Computed values

DFT (PBE) gives Ta2CrMoP4 in Pm, no. 6 (remark: doubtful) an enthalpy of formation of -0.7 eV atom⁻¹.
PET-OMAD-S+D3(BJ) (machine-learned potential) gives In4AlP2Sb3 in R3m a G_Hill of 20.16 GPa and a VRH Young's modulus of 53.73 GPa.
DFT-LDA predicts that GaSn11 in Cm has a volume of 25 Å^3/atom.
DFT (PBE) predicts that YAlO3 in R-3c, no. 167 (under biaxial strain of -1.5% in the (0001) plane) has an a of 5.226 Å, a c of 12.85 Å, a crystal density of 5.374 g/cc, a nearest-neighbor distance averaged over all atoms of 1.957 Å, a shortest Y–neighbor distance in the first coordination shell of 2.228 Å and a d_max from Y to its first coordination shell of 2.228 Å. Measurements on unstrained YAlO3 (perovskite, Pnma) find a density of 5.37 g/cm³ (single crystal).
rVV10 gives Al2B2N3As in Pmm2 a theoretical band-gap energy of 1.1 eV.
PET-MAD-S 1.6 (machine-learned potential) predicts that ordered Pt2Ge1.5Si1.5 in P-6m2, no. 187 has an elastic stiffness constant C11 of 173.1 GPa, an elastic stiffness constant C12 of 123.4 GPa, an elastic stiffness constant C13 of 103.4 GPa, an elastic stiffness constant C33 of 250.2 GPa and an elastic stiffness constant C44 of -7.35 GPa.
HSE06@PBE gives In2AlGaO6 in R3, no. 146 (under biaxial strain of +2.4% in the (0001) plane) a theoretical lowest direct bandgap of 3.242 eV.
HSE06@PBE predicts that Ga2SeS in P-6m2 has a theoretical band-gap energy of 1.8 eV.
PET-OMat-S (machine-learned potential) gives M'-type GdTaO4 (under biaxial strain of +1% in the (001) plane) a volume of 13 Å^3/atom. Measurements on unstrained GdTaO4 (P2/c) find a volume of 12.61 Å³/atom (diffraction).
r2SCAN meta-GGA predicts that InBP2 in P-3m1, no. 164 has a density of states within about 0.2 eV of the Fermi energy of 0.340 states/eV per atom.
r2SCAN meta-GGA gives tetragonal YOCl in P4/nmm, no. 129 ([001], [100] shear strain component = +2.25%) a total energy per atom referenced to zero strain of 0.820 meV per atom and a stress in shear of 0.690 GPa.
DFT (PBE) predicts that TaNb2C3 in Immm, no. 71 (under biaxial strain of -2% in the (001) plane) has a density of states within about 0.2 eV of the Fermi energy of 0.317 states/eV per atom.
PET-OMat-S (machine-learned potential) gives FeB in I41/amd, no. 141 an enthalpy of formation of -0.4 eV atom⁻¹. Experimentally, FeB (Pnma) has a formation enthalpy of -17 kcal/mol (298 K).
PET-OMat-S (machine-learned potential) predicts that MgPd2In in Fm-3m, no. 225 (remark: without LO-TO splitting) has a highest optical phonon frequency at Γ of 235 cm-1.
RPBE predicts that ZrO2 in P42/nmc (-3% biaxial strain in the (100) plane) (remark: doubtful) has a hole eff. mass (directional harmonic avg.) of 1.521 m_0.
GLLB-SC predicts that CdMg3S3Te in P3m1, no. 156 (+2% biaxial (0001) strain at constant perpendicular cell length) has an average electron effective mass of 0.28 m_0.
r²SCAN+D3(BJ) predicts that K2Hg3Sn2S8 in C2 has an enthalpy of formation of -0.7 eV atom⁻¹.
HSE06 hybrid DFT predicts that a sheet of WMoSe4 (+3.6% uniaxial strain in its plane, at right angles to a shortest lattice vector) has an electron affinity χ of 3.8 eV.
DFT-LDA gives Mo in Im-3m, no. 229 a volume of 15 Å^3/atom. Measurements on it find a volume of 15.58 Å³/atom (diffraction).
DFT-LDA gives In6Ga2Se5S3 in Pm (-2.4% biaxial strain in the (001) plane, other dimensions held) an average electron effective mass of 0.11 m_0.
r2SCAN meta-GGA gives PbC in P-6m2, no. 187 (remark: doubtful: it includes the strain energy of another functional's geometry) an enthalpy of formation of 1.9 eV atom⁻¹.
DFT (PBEsol) predicts that Pd2TeSeS2 in Pc, no. 7 (uniaxial strain ∥ [001]: +3.6%) (remark: doubtful: it relaxed to a cell whose proportions differ from the given one's by over 8%) has a total energy per atom referenced to zero strain of 0.768 meV per atom and a uniaxial tensile stress (negative in compression) of 0.410 GPa.
DFT (PBEsol) predicts that SiP2O7 in P63/m has an a of 4.739 Å, a c of 12.05 Å, a crystal density of 2.862 g/cc and a nearest-neighbor distance averaged over all atoms of 1.550 Å. In the lab, SiP2O7 (AIII, monoclinic, P21/c) shows a density of 3.046 g/cm³ (single crystal, X-ray density, X-ray diffraction).
DFT (PBEsol) gives Cu2HfVO4 in P4/mmm (at 8 GPa) an a of 4.273 Å, a c of 4.239 Å, a crystal density of 9.023 g/cc, a nearest-neighbor distance averaged over all atoms of 2.119 Å, a shortest V–neighbor distance in the first coordination shell of 2.119 Å and a d_max from V to its first coordination shell of 2.136 Å.